Simulation summary

We ran LDA on YScV2O8 (I-4) and found that its formation energy is -3.3 eV atom⁻¹. We ran optB88-vdW on Hf2PtS4Se2 (P3m1, #156) and found that its electron effective mass is 0.65 m₀. When SrLaAuS3 (Cmcm, #63) is calculated with r²SCAN, the formation energy is -1.8 eV atom⁻¹. We ran GGA-PBEsol on TaIrCo4 (F-43m, #216) (remark: without LO-TO splitting) and found that its highest phonon wavenumber at q = 0 (without LO–TO splitting) is 396 cm⁻¹. We ran r²SCAN+SOC on YbMn2Sb2 (P-3m1, #164) (remark: 4f moments left out) and found that its total magnetic moment per atom is 0.0 Bohr magnetons per atom. When ScCa2BiO6 (R3) (+3.38% shear strain between [0001] and [11-20]) is calculated with r²SCAN, the calculated smallest direct gap is 2.854 eV. Experiment gives unstrained TeO2 (P212121) a volume of 15.23 Å³/atom (diffraction). When γ-tellurium dioxide (uniaxial [100] strain of -3.6%) is calculated with GGA-PBEsol, the V/N is 15 Å3/atom. We ran LDA on CdY2SiO6 (R-3, #148) (remark: doubtful: it includes the strain energy of another functional's geometry) and found that its formation energy is -3.1 eV atom⁻¹. We ran r²SCAN-L on RbCdGaBr6 (P312, #149) and found that its V/N is 35 Å3/atom. When ordered Ga0.4Al0.6P0.6As0.4 (Imm2, #44) is calculated with r²SCAN, the density ρ is 3.603 g/cm3, the ⟨d_NN⟩ is 2.383 Å, the unit-cell edge length a is 3.925 Å, the unit cell dimension b is 19.62 Å, the c-axis length is 5.546 Å and the average nearest-neighbor distance at the 4-coordinate As site is 2.442 Å. We ran MGGAC on rhombohedral KNbO3 (R3m) (+2% biaxial strain in the (11-20) plane, other dimensions held) and found that its calculated smallest direct gap is 4.021 eV. When Ba4SnP (P4/mmm, #123) is calculated with GGA-PBEsol (remark: doubtful), the phonon-limited basal-plane resistivity at 300 K is 82.48 μΩ cm, the c-axis resistivity due to electron-phonon scattering at 300 K is 87.33 μΩ cm, the electron-phonon coupling parameter is 0.250 and the average distance an electron travels between collisions at 300 K is 4.844 nm. When BaSrPdAg (F-43m, #216) is calculated with GGA-PBEsol, the B_0 is 37 GPa. In the lab, AuBe (P213) shows a band gap of 0 eV (a metal, no gap). When FeSi-type AuBe is calculated with HSE06, the calculated band gap is 0.0 eV. We ran HSE06+D3(BJ) on ZrSn2S4Se2 (P3m1, #156) (uniaxial [11-20] strain of +3%, laterally clamped) and found that its calculated band gap is 1.3 eV. We ran r²SCAN on ordered Zr0.5Ti0.5As (P-6m2, #187) and found that its V/N is 19 Å3/atom.